Calculated properties

Mg2Sc6O [Fm-3m, #225]; DFT (r2SCAN); cell volume per atom: 20.9 Å3/atom
Ba2LaTaO6 [Fm-3m, #225]; DFT-PBEsol; cell volume per atom: 16.2 Å3/atom
barium aluminate (BaAl2O4) [Ama2, #40]; AM05; cell volume per atom: 14.8 Å3/atom [expt.: BaAl2O4 (P6322): volume = 14.82 Å³/atom (diffraction)]
V2Cu3Pd3 [C222, #21]; DFT (r2SCAN) (remark: not the ground state); cell volume per atom: 13.4 Å3/atom
stishovite (silica) [P42/mnm, #136]; DFT (LDA); cell volume per atom: 7.8 Å3/atom [expt.: volume = 7.77 Å³/atom (300 K, diffraction)]
Ca4SSe3 [Pmmm, #47]; PET-MAD-S 1.6+D3(BJ) (machine-learned potential); cell volume per atom: 25.0 Å3/atom
BeZnI3Br [P1, #1]; MACE-MPA-0+D3(BJ) (machine-learned potential); cell volume per atom: 33.8 Å3/atom
zirconium monogermanide (ZrGe) [Cmcm, #63]; optB88-vdW; cell volume per atom: 19.2 Å3/atom
BaSrGe4As4 [P2/m]; r2SCAN+rVV10; cell volume per atom: 24.5 Å3/atom
lutetium(III) selenide (Lu2Se3) [R-3c, #167]; hybrid DFT (HSE06); cell volume per atom: 27.4 Å3/atom
PdNiAs [P-62m]; hybrid DFT (HSE06); cell volume per atom: 13.5 Å3/atom
GaGeAs [R-3m, #166]; r2SCAN+SOC; cell volume per atom: 23.0 Å3/atom
RbMg4P2As [P4/mmm, #123]; hybrid DFT (HSE06); cell volume per atom: 25.2 Å3/atom
GaAl3BAs5 [R3m, #160]; PET-OMat-S (machine-learned potential); cell volume per atom: 21.7 Å3/atom
CaF2-type chromium dioxide; DFT-PBEsol; cell volume per atom: 8.4 Å3/atom [expt.: CrO2 (P42/mnm): volume = 9.50 Å³/atom (diffraction)]
MnPd2PtO6 [Cmmm, #65], +1.5% isotropic strain within the (001) plane; hybrid DFT (HSE06); cell volume per atom: 11.3 Å3/atom
AlGa3O4F4 [P-6m2, #187]; vdW-DF2; cell volume per atom: 12.2 Å3/atom
SnGe8Si3 [P3m1]; DFT-PBEsol; cell volume per atom: 22.9 Å3/atom
LiCu2BiS4 [I-42m, #121]; hybrid DFT (HSE06); cell volume per atom: 21.1 Å3/atom
silicon carbide (SiC) [Imm2, #44], +1.5% isotropic strain within the (001) plane; PET-OMat-S+D3(BJ) (machine-learned potential); cell volume per atom: 11.5 Å3/atom [expt.: unstrained SiC (R3m): volume = 10.34 Å³/atom (diffraction)]
W3Pt6CoCu2 [Cmmm]; HISS; cell volume per atom: 14.3 Å3/atom
Cd2SO [Cm, #8]; DFT (LDA); cell volume per atom: 18.6 Å3/atom
InGa5B2Sb8 [R3m, #160], under uniaxial strain of -2% in the [11-20] direction; hybrid DFT (HSE06); cell volume per atom: 26.5 Å3/atom
strontium zinc oxide (SrZnO2) [Pnma, #62]; DFT-PBEsol; cell volume per atom: 13.5 Å3/atom [expt.: volume = 13.90 Å³/atom (diffraction)]
K2Na2GeO4 [C2/m, #12]; DFT (r2SCAN); cell volume per atom: 14.5 Å3/atom
Cd2Sn2SSe2Te [Pmm2, #25]; DFT (r2SCAN); cell volume per atom: 25.8 Å3/atom
Zr4Fe2Pt2Bi3Sb [C2, #5]; hybrid DFT (HSE06); cell volume per atom: 20.7 Å3/atom
H [I4/mmm], at 1 GPa; rVV10 (remark: doubtful: two programs disagree under rVV10); cell volume per atom: 8.3 Å3/atom
Ba2Au4ZnGaIn2 [C222, #21]; hybrid DFT (HSE06); cell volume per atom: 25.1 Å3/atom
MgTa2Sn [P4/mmm]; PET-MAD-S 1.6 (machine-learned potential); cell volume per atom: 18.8 Å3/atom
LiBa2AgBr6 [R3, #146]; MACE-MPA-0 (machine-learned potential); cell volume per atom: 34.2 Å3/atom
In3AsSb2 [P63mc, #186]; DFT (r2SCAN); cell volume per atom: 33.0 Å3/atom